CrN₃TiV (space group P3m1, #156) by LDA => formation energy -1.43 eV/atom
AgTlGeF6 (space group F-43m), on the lattice of NaTlGeF6 by PET-MAD-S 1.6 (machine-learned potential) => shear modulus (Hill average) 10.65 GPa, Young's modulus (Hill average) 30.51 GPa, elastic constant C11 123.3 GPa, elastic constant C12 50.23 GPa, elastic constant C44 3.07 GPa, Poisson's ratio (Hill average) 0.432
HfPbSe₃ (space group Amm2, #38) by CAM-B3LYP => calculated band gap 3.16 eV
Co8P8Te5Se3 (space group P1) by r²SCAN (remark: doubtful: the cell isn't fully relaxed) => hole mass (harmonic mean over directions) 0.487 m_e
magnesium iron hexahydride (Mg₂FeH₆) (space group Fm-3m, #225) by PBEsol => formation energy -0.38 eV/atom [measured: formation enthalpy = -232.2 kJ/mol]
AlCW₂ (space group P6₃/mmc, #194) by PBEsol => elastic constant C33 373.3 GPa, elastic constant C44 142.0 GPa, Poisson's ratio (Hill average) 0.290, longitudinal speed of sound in a polycrystal 5.308 km/s, transverse speed of sound in a polycrystal 2.885 km/s, elastic Debye temperature 406.9 K
Cu₂PbSb₂Sr (space group P-3m1, #164) by MS-PBEl => density of states within about 0.2 eV of the Fermi level 0.201 states/eV per atom
GaLi₂ScSe₂Te₂ (space group P1, #1) by PET-OMAD-S (machine-learned potential) => bulk modulus 31 GPa
Ni₅Pt₃ (space group I-4m2, #119) by MACE-MPA-0 (machine-learned potential) => elastic constant C44 110.3 GPa, Poisson's ratio (Hill average) 0.329, longitudinal speed of sound in a polycrystal 4.829 km/s, transverse speed of sound in a polycrystal 2.440 km/s, elastic Debye temperature 347.6 K
C₂GeSi₃ (space group Cmc2₁, #36) by GLLB-SC => electron effective mass 0.32 m_e
Mn₂N₃Sr (space group Cmcm, #63), constrained to the BaMn₂N₃ lattice by TM => density of states within about 0.4 eV of the Fermi level 0.576 states/eV per atom
FeNi₉Zn₂ (space group P4/mmm, #123) by PET-OMat-S (machine-learned potential) => volume 11.2 Å³/atom
HfCo4Al5 (space group P4/mmm) by PBEsol => formation energy -0.56 eV/atom
Al₅Ni₂Rh (space group P2, #3) by SevenNet-l3i5 (machine-learned potential) => lowest optical phonon at the zone centre (negative if imaginary) 53.02 cm⁻¹
CoSe₅Ta (space group Cmcm, #63) by r2SCAN+rVV10 => density of states within about 0.4 eV of the Fermi level 0.566 states/eV per atom
C₈Cr₃Hf₂Ta₃ (space group P2/m, #10) by BEEF-vdW (remark: doubtful: it includes the strain energy of another functional's geometry) => formation energy -0.41 eV/atom
Lu₃O₆Y (space group R-3, #148), constrained to the Lu₃ScO₆ lattice by PBEsol => electron effective mass 0.43 m_e
Cu₂MnPt (space group P4/mmm, #123), at p = 7.5 GPa by HSE06 => density of states within about 0.2 eV of the Fermi level 0.154 states/eV per atom, spin polarisation near the Fermi level -7.35 %, largest spin moment on one atom 4.298 μB
Pb₃SSe₂ (space group C2/c, #15) by WC (remark: doubtful: the gap is so narrow that the bands may be crossed or inverted) => calculated band gap 0.14 eV
Mg₈SeTe₇ (space group Pmm2, #25) by HSE06 => formation energy -1.08 eV/atom
Bi₂CaO₆Ti (space group R3, #146), at p = 8 GPa by HSE06 => electron effective mass 0.92 m_e
V₄W₅ (space group I4/mmm, #139) by GAM => density of states within about 0.2 eV of the Fermi level 0.848 states/eV per atom
CoCu₂Ni₂ (space group P-3m1, #164) by r²SCAN => magnetic moment 0.63 μB/atom
Br₆FeNaRb₂ (space group Fm-3m, #225) by M06-SX (remark: not the ground state) => calculated band gap 2.78 eV
Cu₃S₃TaTe (space group R3m, #160), ε_[1-100] = +2%, uniaxial by SCAN+rVV10 => electron effective mass 1.11 m_e
Pb₅S₇SnZn (space group R3m, #160) by r²SCAN => density 6.853 g/cm³, mean distance to the nearest neighbour 2.807 Å, lattice constant a 4.100 Å, lattice constant c 72.14 Å, mean distance from the S site to its 6 nearest neighbours 2.934 Å
Ge₄Pt₂Ta₃Zr (space group P1, #1), P1 configuration, 44% heteroatomic pairs by r²SCAN => volume 16.8 Å³/atom
CeCu₂La₃O₈ (space group Amm2, #38), at p = 4 GPa by PBEsol => largest spin moment on one atom 0.029 μB
MoO₅W (space group C2/c, #15) by r²SCAN => mean distance from the Mo site to its 5 nearest neighbours 1.929 Å
O₄Pb₂Zr (space group I4/mmm, #139) by MS1 => volume 15.8 Å³/atom
potassium peroxide (KO) (space group Cmce, #64), ε_[100] = +0.75%, uniaxial by LDA => volume 17.4 Å³/atom [measured: unstrained KO (Cmce): volume = 19.10 Å³/atom (diffraction)]
brookite titania (space group Pbca, #61) by GFN1-xTB (tight binding) => volume 9.6 Å³/atom [measured: volume = 10.72 Å³/atom (diffraction)]